Within HSE06, monoclinic MnPS3 in C2/m (remark: not the ground state) is found to have a largest spin moment on one atom of 4.499 μB. When MnPS3 (C2/m) is measured, the ordered moment is 4.43 μB (for Mn, by neutron diffraction). Within r²SCAN, a neutral O vacancy (site 4 of 8) in ZrTi2GeO8 in Pm (24-atom cell) is found to have a mean outward shift of the defect site's first shell of neighbours of 0.057 Å and a largest shift of a host atom of 1.217 Å. A sheet of SnHgS2 in R3m (3 layers) was studied in rev-vdW-DF2 (remark: doubtful), where its work function equals 6.50 eV. Within WC, a (010) slab of orthorhombic Y2Mn2AlSb (yttrium manganese aluminum antimonide) in Amm2 (film thickness 7.9 Å) is found to have a work function of 3.43 eV. Within LAK, tellurium replacing bromine in monoclinic Li3Cl2Br in C2/m (1 out of 5) is found to have a net spin moment of the cell of 1 μB and a largest spin moment on one atom of 0.438 μB. A (100) slab of tetragonal ZrO2 (film thickness 9.0 Å) was studied in PBE0@PBE, where its electron affinity equals 1.02 eV. As measured, ZrO2 (phase not stated) has an electron affinity of 2.4 eV. rhombohedral PtTe (platinum telluride) in R-3m was studied in LDA, where its density of states within about 0.2 eV of the Fermi level equals 0.487 states/eV per atom and its mean Fermi velocity equals 8.148 10⁵ m/s. Within r²SCAN, the (100) surface of C54 TiSi2 in Fddd (7.2 Å film) is found to have a work function of 3.90 eV. In the lab, TiSi2 (Fddd) shows a work function of 4 eV (approximate mid-value of reported values).